monoclinic chromium(III) chloride by LDA -> volume 20.3 Å3/atom; vs measured: CrCl3 (P3212): volume 22.60 Å³/atom (diffraction)
hexagonal chromium disilicide by r²SCAN0 -> ΔHf 0.07 eV/atom; vs measured: formation enthalpy -23 kcal/mol (298 K)
chalcopyrite CuInS2 [I-42d] by PBEsol -> ΔHf -0.51 eV/atom; vs measured: formation enthalpy -221.7 kJ/mol
beryllium aluminate [Pnma, No. 62], crystal structure from r2SCAN with D4 dispersion by r2SCAN (remark: of the electrons alone, at long wavelengths) -> n 1.73, double refraction 0.00693; vs measured: refractive index 1.74 (chrysoberyl, at 589 nm, birefringent), size of the birefringence 0.009 (chrysoberyl, single crystal, natural gem)